## rhombohedral RbClO3 (R3m)
HSE06+D3 results
formation energy per atom: -0.80 eV per atom
experiment: formation enthalpy = -392.4 kJ/mol, or -0.8134 eV/atom (298 K)

## PbVO2(SeO3)F (Pbca)
r2SCAN+D4 results
formation energy per atom: -1.89 eV per atom

## cubic intermetallic Fe2CoGa (F-43m), based on the r2SCAN crystal structure
RPA results
remark: from ferromagnetic hcp Co
formation energy per atom: -0.20 eV per atom

## orthorhombic NaFeO2 (sodium iron oxide) (Pna21)
B3LYP results
unit-cell parameter a: 5.744 angstrom
b-axis length: 7.087 angstrom
c-axis length: 5.450 angstrom
experiment: a = 5.672, b = 7.136, c = 5.377 Å (diffraction, on the paper's own axes)

## B33 ZrPd
revTPSS results
formation energy per atom: -0.63 eV per atom
experiment: ZrPd (Cm): formation enthalpy = -122.6 kJ/mol (high-temperature mixing calorimetry at 1400 K)

## KTP-type RbTiO(PO4)
rVV10 results
cell volume per atom: 14.3 Å3/atom
experiment: volume = 14.00 Å³/atom (diffraction)

## YGG (Y3Ga5O12)
vdW-DF-cx results
formation energy per atom: -2.68 eV per atom

## B1 CaS
vdW-DF3-opt2 results
unit-cell parameter a: 5.645 angstrom
experiment: a = 5.695 Å (NaCl type, powder, 299 K, X-ray diffraction)

## B2 RhGa (Pm-3m)
r2SCAN+D4 results
formation energy per atom: -0.75 eV per atom
experiment: formation enthalpy = -146 kJ/mol, or -0.759 eV per atom (give or take 0.024, by direct synthesis calorimetry)

## orthorhombic BaSm2ZnO5 (barium samarium zinc oxide) (Pnma), r2SCAN+rVV10 optimized structure
r²SCAN results
remark: of the electrons alone, at long wavelengths
refractive index: 2.08
birefringence: 0.0281

## cubic BaSnO3 (Pm-3m)
rev-vdW-DF2 results
cell volume per atom: 14.3 Å3/atom
experiment: volume = 13.87 Å³/atom (diffraction)

## orthorhombic intermetallic RuGa2 (Fddd)
r2SCANh results
calculated band gap Eg: 0.67 eV
experiment: band gap = 0.42 eV

## C15 CaAl2 (Fd-3m)
optB88-vdW results
orientation-averaged shear modulus G: 40.0 GPa
polycrystalline elastic modulus E: 97.3 GPa
isotropic Poisson's ratio: 0.217
C11: 112 GPa
C12: 29.7 GPa
C13: 29.7 GPa
experiment: Young's modulus = 85.5 GPa (nanoindentation), C11 = 97 GPa

## rock-salt EuTe
r2SCAN+rVV10 results
C33: 104 GPa
C44: 17.1 GPa
C66: 17.1 GPa
experiment: C44 = 16.3 GPa (single crystal, 77.6 K, ultrasonic velocities)

## Er2CdS4 spinel
HSE results
cell volume per atom: 24.9 Å3/atom
experiment: volume = 24.42 Å³/atom (diffraction)

## foordite SnNb2O6
optB86b-vdW results
calculated minimum direct band gap: 1.93 eV

## monoclinic CsLaP4O12 (P21)
DFT-LDA results
formation energy per atom: -2.78 eV per atom

## cubic intermetallic IrSn2 (Fm-3m)
r²SCAN results
formation energy per atom: -0.30 eV per atom

## monoclinic AsSeI (P21/c)
revPBE+D3 results
cell volume per atom: 27.1 Å3/atom
experiment: volume = 30.09 Å³/atom (diffraction)

## LaCuOSe (P4/nmm)
DFT-LDA results
cell volume per atom: 16.9 Å3/atom
experiment: volume = 18.19 Å³/atom (diffraction)

## B2 TiCo
GGA-PBE results
formation energy per atom: -0.41 eV per atom
experiment: formation enthalpy = -82.6 kJ/mol (298 K, direct synthesis calorimetry)

## cubic NaClO3
r2SCAN, at 300 K with vibrations results
cell volume per atom: 14.5 Å3/atom
experiment: volume = 14.12 Å³/atom (diffraction)

## CsYZnSe3 (Cmcm)
revPBE+D3 results
unit-cell parameter a: 4.093 angstrom
b-axis length: 15.875 angstrom
c-axis length: 10.815 angstrom
experiment: a = 4.141, b = 15.815, c = 10.928 Å (153 K, diffraction, on the paper's own axes)

## haydeeite (Cu3Mg(OH)6Cl2)
LAK results
longitudinal wave velocity vl: 5.21 km/s
shear wave velocity: 2.93 km/s
Debye temp.: 429 K

## wurtz-stannite Li2CdGeS4
HSE results
unit-cell parameter a: 7.779 angstrom
b-axis length: 6.856 angstrom
c-axis length: 6.403 angstrom
experiment: a = 7.737, b = 6.85, c = 6.369 Å (single crystal, 295 K, single-crystal X-ray diffraction, on the paper's own axes)

## skutterudite RhAs3
r²SCAN results
cell volume per atom: 19.2 Å3/atom
experiment: volume = 18.86 Å³/atom (diffraction)

## NaCl (sodium chloride)
vdW-DF3-opt2 results
cell volume per atom: 21.9 Å3/atom
experiment: volume = 22.43 Å³/atom (298 K, diffraction)

## cubic ZrW2O8 (zirconium tungsten oxide) (P213)
revPBE+D3 results
remark: D3 may have made this false
calculated band gap Eg: 3.76 eV
experiment: band gap = 4.0 eV

## AlSb (F-43m)
HSE06+D3 results
calculated band gap Eg: 1.71 eV
experiment: band gap = 1.63 eV (zincblende)

## cubic BaZrO3 (Pm-3m)
revPBE+D3 results
remark: the highest of several
ωLO(Γ): 682 1/cm

## monoclinic Cs2ZnGe3S8 (P21/c)
B3LYP results
remark: it relaxed far from the starting structure
cell volume per atom: 32.7 Å3/atom
experiment: volume = 27.55 Å³/atom (293 K, diffraction)

## cubic double perovskite Ba2ZnWO6, based on the r2SCAN crystal structure
PBE0 results
calculated band gap Eg: 5.27 eV